[r²SCAN+U+rVV10] orthorhombic CuGeO3 (space group Pmma): calculated E_g = 2.43 eV; vs lab value: optical gap 3.5 eV (roughly, at an unstated temperature, from the absorption edge)
[Boltzmann equation in PBEsol] trirutile-type lithium hexafluorotitanate, temperature: 300, grain: 20: average phonon linewidth-to-frequency ratio at 300 K from the Boltzmann transport equation with PBEsol = 9.12 %
[HSE06] indium orthoniobate (InNbO₄) (space group P2/c): calculated E_g = 4.84 eV
[HSE06] YTiNbO₆ (space group P2₁/c): calculated E_g = 4.95 eV
[r²SCANh] RaCa₃Ti₄O₁₂ (space group P4/mmm): net spin moment = 0.00 Bohr magnetons per atom
[r²SCAN+rVV10] AuInTe₂ (space group R3̄m): V/N = 26.2 Å³ per atom
[G0W0@r²SCAN] VWB₂ (space group Amm2): hot-electron lifetime at 2 eV (G0W0) = 5.44 fs, mean free path for inelastic scattering of 2 eV electrons at the G0W0 level = 1.7 nm, mean free path for inelastic scattering of 5 eV electrons at the G0W0 level = 0.6 nm, G0W0 hole lifetime at 2 eV = 9.7 fs, inelastic mean free path (IMFP) of 2 eV holes from G₀W₀ = 4.4 nm
[r2SCAN] calcium metaniobate (CaNb₂O₆) (space group P2₁/c): modulus of rigidity (G) = 66 GPa, Young modulus = 169 GPa
[r²SCAN+rVV10] Hf₂GaN(202̄1) surface (space group P6₃/mmc): surface energy γ = 2.09 J m⁻²
[r2SCAN] Ag₆ScF₁₂ (space group R3̄): modulus of rigidity (G) = 15 GPa, Young modulus = 41 GPa
[r²SCAN+rVV10] CdGaAsS (space group R3m): calculated E_g = 1.04 eV
[r²SCAN, with independent particles] Fe₅Ni₂ (space group I4/mmm): imaginary part of the film's refractive index at 248 nm = 2.49, optical constant n of the film at a wavelength of 248 nm = 1.24
[r2SCAN] Hf₃GeC (space group Cmcm): bulk modulus B = 168 GPa
[HSEsol] PbCuAsO₄ (space group P1̄): V/N = 15.4 Å³ per atom
[r2SCAN] Dy₂Co₅B₄ (space group Fmmm): density = 9.01 g/cm³, decomposition energy (negative if stable) = 17 meV atom⁻¹, total density of states (TDOS) at E_F = 0.30 per eV per atom
[r2SCAN] stannite-type CuZn₂InS₄: density = 4.46 g/cm³, decomposition energy (negative if stable) = 5 meV atom⁻¹, cohesive energy (E_coh) = 3.44 eV atom⁻¹
[r²SCAN+D4] rhombohedral GeSe (space group R3m): density = 5.42 g/cm³, decomposition energy (negative if stable) = 46 meV atom⁻¹; vs lab value: GeSe (orthorhombic, Pnma): density 5.52 g/cm³
[HSE06 with spin-orbit coupling where it matters, averaged at 300 K] chalcopyrite MgSnAs2 (space group I-42d): direction-averaged hole mass from HSE06 = 0.51 mₑ
[r²SCAN+rVV10] ScSbS₃ (space group P2₁/m): enthalpy of formation = -1.22 eV atom⁻¹
[G0W0@r²SCAN] aluminium arsenite (AlAsO₃) (space group R3̄): G₀W₀ valence-band complexity factor = 1.0, hole mass m_h at the G_0W_0 level (min. over directions) = 0.97 mₑ, assured G₀W₀ valence-band complexity factor = 1.0, assured hole density-of-states effective mass (G0W0) = 1.23 mₑ
[r2SCAN] Sc5PS4 (space group Immm): smallest principal value of the phonon-limited resistivity tensor at 300 K = 25.23 uOhm cm
[HSE06+D3] Y₃CuSiS₇ (space group P6₃): V/N = 19.0 Å³ per atom
[r²SCAN+U] MnV₂O₅ (space group Cmcm), temperature: 300: four-phonon contribution to the total scattering rate of heat-carrying phonons at 300 K (BTE, r2SCAN+U) = 22.2 %, phonon mean free path at 50% cumulative lattice thermal conductivity at 300 K (BTE, r2SCAN+U) = 14.8 nm
[r2SCAN] Co₄H (space group P3̄m1): modulus of rigidity (G) = 102 GPa, Young modulus = 264 GPa